Computed values

compound, symmetry, expt., functional, remark, heat of formation [eV/atom]
Ti3Al, P63/mmc, formation enthalpy = -0.26 eV/atom, SCAN+rVV10, -, -0.3
Ge₃STe₂, No. 8, -, HSE06, -, -0.1
SnFe₇, No. 139, -, RPA@PBEsol, doubtful: it includes the strain energy of another functional's geometry, 0.0
RhIrZrMg, No. 111, -, MACE-MPA-0 (machine-learned potential), -, -0.7
Sn₂Cu₂Ca, No. 139, -, SevenNet-0 (machine-learned potential), -, -0.3
RuLiO₃, No. 167, -, PBEsol, -, -1.4
TaAl₂C₂, No. 71, -, LDA, doubtful: it includes the strain energy of another functional's geometry, 0.1
C₁₆H₁₀CdN₄S₄, No. 5, -, r²SCAN+D3(BJ), doubtful: it includes the strain energy of another functional's geometry, 0.0